InBN₂ (R3m) (4 GPa) was studied in PET-OMat-S (machine-learned potential) (remark: without LO-TO splitting), where its highest zone-center phonon equals 1156 cm-1.
TaTiSi₂ (Pmc2₁) was studied in PET-OMat-S (machine-learned potential) (remark: without LO-TO splitting), where its highest zone-center phonon equals 447 cm-1.
Within revPBE, CsCl-type RuTi (remark: without LO-TO splitting) is found to have a highest zone-center phonon of 218 cm-1.
Fe₂PtNi₂ (I4mm) was studied in PET-OMat-S (machine-learned potential) (remark: without LO-TO splitting), where its highest zone-center phonon equals 270 cm-1.
ScAl₃C₃ (P6₃/mmc) (+1.5% equibiaxial strain in (0001)) was studied in DFT-r2SCAN (remark: without LO-TO splitting), where its highest zone-center phonon equals 853 cm-1.
BAl₅P₆ (Cm) was studied in PET-OMAD-S (machine-learned potential) (remark: without LO-TO splitting), where its highest zone-center phonon equals 603 cm-1.
Within MACE-MPA-0+D3(BJ) (machine-learned potential), Sr₃CdNb₂O₉ (P3̄m1) (remark: without LO-TO splitting) is found to have a highest zone-center phonon of 834 cm-1.
ScNiAs (F-43m) was studied in DFT (LDA) (remark: without LO-TO splitting), where its highest zone-center phonon equals 278 cm-1.
TiIr₂Al (P4/mmm) was studied in DFT (LDA) (remark: without LO-TO splitting), where its highest zone-center phonon equals 337 cm-1.
Within DFT-r2SCAN, ThCu2H2 (P6/mmm) (remark: without LO-TO splitting) is found to have a highest zone-center phonon of 996 cm-1.
Within MACE-MPA-0 (machine-learned potential), ordered ScGa₀.₅Al₀.₅O₃ (R3) (remark: without LO-TO splitting) is found to have a highest zone-center phonon of 644 cm-1.
SrAgOF (P4/nmm) (8 GPa) was studied in PET-OMat-S (machine-learned potential) (remark: without LO-TO splitting), where its highest zone-center phonon equals 402 cm-1.
ScF₃ (P3̄m1) was studied in DFT-PBEsol (remark: without LO-TO splitting), where its highest zone-center phonon equals 468 cm-1. In experiments on ScF3 (Pm-3m), the highest zone-centre phonon is 520 cm⁻¹ (powder, infrared absorption band).
HfNbW₂Si₄ (Pmm2) was studied in PET-OMat-S (machine-learned potential) (remark: without LO-TO splitting), where its highest zone-center phonon equals 409 cm-1.
NaPO₃ (R3m) was studied in rev-vdW-DF2 (remark: without LO-TO splitting), where its highest zone-center phonon equals 1208 cm-1.
Within PET-MAD-S 1.6+D3(BJ) (machine-learned potential), BiGaSe₂Te (R3m) (remark: without LO-TO splitting) is found to have a highest zone-center phonon of 189 cm-1.
wurtzite GaP was studied in DFT-PBEsol (remark: without LO-TO splitting), where its highest zone-center phonon equals 367 cm-1. In the lab, GaP (zinc blende, F-43m) shows a highest zone-centre phonon of 367 cm⁻¹ (Raman spectroscopy).
Within MACE-MPA-0 (machine-learned potential), ordered HgSe₀.₅Te₀.₅ (P3m1) (remark: without LO-TO splitting) is found to have a highest zone-center phonon of 137 cm-1.
HfSiC2 (P3m1) was studied in DFT-PBE (remark: without LO-TO splitting), where its highest zone-center phonon equals 803 cm-1.
Pt₄Pd (R3̄m) was studied in DFT-PBE (remark: without LO-TO splitting), where its highest zone-center phonon equals 191 cm-1.
A nanosheet of ZrCl (in-plane strain: -0.8%, biaxial) was studied in DFT-r2SCAN (remark: without LO-TO splitting), where its highest zone-center phonon equals 311 cm-1.
Within DFT-PBEsol, rock-salt AlAs (Fm-3m) (remark: without LO-TO splitting) is found to have a highest zone-center phonon of 195 cm-1. As measured, AlAs (zinc blende, F-43m) has a highest zone-centre phonon of 363 cm⁻¹ (Raman).
Within PET-OMAD-S+D3(BJ) (machine-learned potential), ordered Ge₀.₂Si₀.₈C (R3m) (remark: without LO-TO splitting) is found to have a highest zone-center phonon of 909 cm-1.
Within DFT-PBE, LaLuO₃ (P3m1) (remark: without LO-TO splitting) is found to have a highest zone-center phonon of 512 cm-1.